Computed values

Within r²SCAN+D3(BJ), a (010)-oriented surface of AgCuGeSe3 (space group #9) (film 18.1 angstroms in thickness) (remark: doubtful: it includes the strain energy of another functional's geometry) is found to have a γ_surf of 0.50 J m-2.
Within PET-OMat-S (machine-learned potential), a Co atom occupying a Si lattice site in Fe2Al3Si (space group #227) (1-in-4 replacement) is found to have an energy of substitution of 0.97 eV.
Within r²SCAN, an Al atom occupying a B lattice site in BaIr2BP (space group #107) (1-in-5 replacement) is found to have a lattice constant a of 3.982 Å, a length of lattice vector c of 12.07 Å, an average bond length at the dopant site (4 nearest neighbors) of 2.448 Å and a relative variation of the volume per atom of 2.207 %.
Within GGA-PBEsol, a neutral Ir vacancy defect in Nb8Ir (space group #69) (36-atom supercell) is found to have a density of states within about 0.4 eV of the Fermi energy of 0.980 states/eV per atom.
A (11-20)-oriented surface of CaMg2PBi (space group #156) (film 4.5 angstroms in thickness) was studied in HISS, where its calculated lowest direct band-gap energy E_dir equals 2.003 eV.
A neutral As-on-In antisite (site 6 of 6) in In6P2As3Sb (space group #1) (24-atom supercell) was studied in HSE, where its calculated ε(lowest unoccupied) − ε(highest occupied) equals 0.000 eV.
Within r²SCAN, Ta2CSi (space group #194) is found to have a lattice constant a of 3.225 Å and a length of lattice vector c of 12.22 Å.
MgCu3S2Te2 (space group C2) was studied in SevenNet-0 (machine-learned potential), where its Debye temperature from elastic constants equals 194.4 K.
Within PBEsol+DMFT, Rh3Co13 (space group #187) is found to have a max. long-lived d moment (PM state) of 0.799 μB and a largest equal-time local magnetic moment of any d shell of 1.649 μB.
A vanadium atom occupying a Si lattice site in beta-Y2Si2O7 (1-in-6 replacement) was studied in HSE, where its lattice constant a equals 6.858 Å, its length of lattice vector b equals 9.025 Å, its length of lattice vector c equals 4.808 Å, its average bond length at the dopant site (4 nearest neighbors) equals 1.771 Å and its relative variation of the volume per atom equals 1.757 %.
Within WC, a (11-20)-oriented surface of AgCu (space group #166) (film 8.3 angstroms in thickness) is found to have a work function of 4.36 eV.
CoCrFeO4 (space group Imma) was studied in HSE (remark: not the ground state), where its density of states within about 0.4 eV of the Fermi energy equals 0.000 states/eV per atom and its maximum site-projected spin moment equals 4.033 μB.
Within r²SCAN, a (101) film of Sc2O (~12 Å thick, outermost Sc replaced by La) is found to have a density of states within about 0.2 eV of the Fermi energy of 0.776 states/eV per atom.
A (101)-oriented surface of CoNi4Cu (space group #123) (film 7.2 angstroms in thickness) was studied in r²SCAN, where its γ_surf equals 2.34 J m-2.
YAu5 (space group F-43m) was studied in GGA-PBEsol, where its bulk modulus K equals 145 GPa.
Within revPBE0, a neutral O interstitial in Ga2AlP2As (space group Pmm2) (24-atom cell) is found to have a calculated widest band gap in the vicinity of the Fermi level of 2.510 eV and a calculated ε(lowest unoccupied) − ε(highest occupied) of 2.510 eV.
Within r²SCAN+D3(BJ), a neutral Nb vacancy (next to 6 Se) in NbMoSSe3 (space group Pmm2) (24-atom cell) (remark: doubtful: the cell, or its vacuum, may be too small for this result) is found to have a density of states within about 0.4 eV of the Fermi energy of 0.376 states/eV per atom.
Within mBEEF, a neutral Al vacancy (site 1 of 2) in YInAl2N4 (space group I-4) (40-atom cell, from the pure elements) (remark: doubtful: it includes the strain energy of another functional's geometry) is found to have a formation energy of 8.83 eV.
Within vdW-DF2, a neutral S vacancy (site 3 of 3) in Pb3Cd2S5 (space group C2/m) (30-atom cell, from the pure elements) (remark: doubtful: it includes the strain energy of another functional's geometry) is found to have a formation energy of 1.85 eV.
Within r²SCAN, a neutral Na vacancy defect in NaTl3Br4 (space group #65) (pure-element reservoirs, 32-atom supercell) is found to have a formation energy of 3.51 eV.
Within rev-vdW-DF2, Zn4SbP3I4 (space group #8) is found to have a reflectance at 589 nm of 27.08 %, a refractive index at 589 nm of 3.140, a k (589 nm) of 0.294, a refractive index at 193 nm of 1.605 and a k (193 nm) of 1.750.
Within HSE, a (0001)-oriented surface of Mn (space group #194) (film 9.9 angstroms in thickness) is found to have a work function of 5.35 eV. In the lab, Mn (I-43m) shows a work function of 3.76 eV (photoelectric).
Within PET-MAD-S 1.6 (machine-learned potential), Cs2ThI6 (space group Fm-3m) is found to have a Voigt–Reuss–Hill shear modulus of 6.47 GPa, a Hill-averaged Young's modulus of 15.74 GPa, a second-order elastic constant C11 of 18.07 GPa, a second-order elastic constant C12 of 4.90 GPa, a second-order elastic constant C44 of 6.39 GPa and a polycrystalline Poisson's ratio ν (Hill average) of 0.217.
The (100) surface of HfPd4Au4 (space group I4/mmm) (8.6 Å film) was studied in GGA-PBEsol, where its γ_surf equals 1.71 J m-2.
A (010)-oriented surface of ordered Mg0.5Cd0.5S (space group #26) (film 14.1 angstroms in thickness) was studied in LDA, where its ionization energy equals 6.51 eV.
Within GGA-PBEsol, the (100) surface of LaRuFeSi2 (space group I-4m2) (6.2 Å film) is found to have an average nearest-neighbor distance of 2.448 Å, a height difference between the highest and lowest nuclei in the film of 4.108 Å and a shortest interatomic contact of 2.273 Å.
Within r²SCAN+D3(BJ), As substituting for S (site 1 of 4) in Hf4S4Se3Te (space group P3m1) (1 in 12) is found to have a lattice constant a of 3.712 Å, a length of lattice vector c of 24.23 Å, an average bond length at the dopant site (3 nearest neighbors) of 2.644 Å and a relative variation of the volume per atom of -1.153 %.
Y5RhAu4 (space group #123) was studied in PET-OMAD-S (machine-learned potential), where its lowest optical-branch frequency at the BZ center (negative for an imaginary mode) equals 31.22 cm-1.
A neutral Al vacancy defect (8-fold site) in Ti2CoCuAl4 (space group #166) (32-atom supercell) was studied in r²SCAN, where its mean outward displacement of first-shell atoms from the defect site equals -0.315 Å and its maximum change in position of a host atom equals 0.820 Å.
AgAlS2 (space group #43) was studied in r²SCAN, where its V/N equals 21.2 Å³/atom. Measurements on AgAlS2 (P3m1) find a volume of 18.14 Å³/atom (diffraction).
NiAg2Cu5 (space group #8) was studied in r²SCAN, where its lattice constant a equals 4.593 Å, its length of lattice vector b equals 2.658 Å, its length of lattice vector c equals 16.98 Å, its density equals 9.528 g/cm^3, its average nearest-neighbor distance equals 2.551 Å and its average distance between Ni and its 12 nearest neighbours equals 2.618 Å.
A (110)-oriented surface of Hf5MnFe4 (space group #123) (film 4.4 angstroms in thickness) was studied in HSE, where its work function equals 4.02 eV.